Simulation summary

Experiment gives unstrained AlH3 (Pnnm) a volume of 9.52 Å³/atom (293 K, diffraction). Calculations on AlH3 in R-3c (-2.25% biaxial strain in the (10-10) plane) with revPBE yield a volume of 8.4 Å^3/atom. With optB88-vdW, we obtain for CaScBiTe2Se2 in P2/m, No. 10 a volume of 30.4 Å^3/atom. Experimentally, unstrained FeO (Fm-3m) has a volume of 10.12 Å³/atom (298 K, diffraction). Calculations on wüstite (FeO) (biaxially strained by +0.8% in the (111) plane) with MACE-MPA-0 (machine-learned potential) yield a volume of 11.2 Å^3/atom. With PBE+D3(BJ), we obtain for FeTaP2Br2 in P-6m2, No. 187 a volume of 18.1 Å^3/atom. Experimentally, unstrained Sr2Pd2In (C2/c) has a volume of 25.54 Å³/atom (diffraction). Calculations on Sr2Pd2In in C2/c, No. 15 ([001] axis strained uniaxially by -0.8%) with r²SCAN yield a volume of 25.6 Å^3/atom. Calculations on ordered Hg0.25Zn0.75Se in P3m1, No. 156 with GGA-PBE yield a volume of 25.0 Å^3/atom. Calculations on Zn2GeHfO6 in R3 with GGA-PBEsol yield a volume of 10.6 Å^3/atom. With GGA-PBE, we obtain for Al2S3 in R-3c, No. 167 a volume of 17.5 Å^3/atom. Calculations on La2GaAlO6 in C2/m, No. 12 with GGA-PBE yield a volume of 11.8 Å^3/atom. Calculations on TiSnSi2O8 in P3 (at 4.5 GPa) with MACE-MPA-0 (machine-learned potential) yield a volume of 17.3 Å^3/atom. Experiment gives InTe (Fm-3m) a volume of 29.22 Å³/atom (diffraction). Calculations on InTe in R3m with r²SCAN+rVV10 yield a volume of 35.8 Å^3/atom. With optB88-vdW, we obtain for Cd2AsI in R3m a volume of 33.1 Å^3/atom.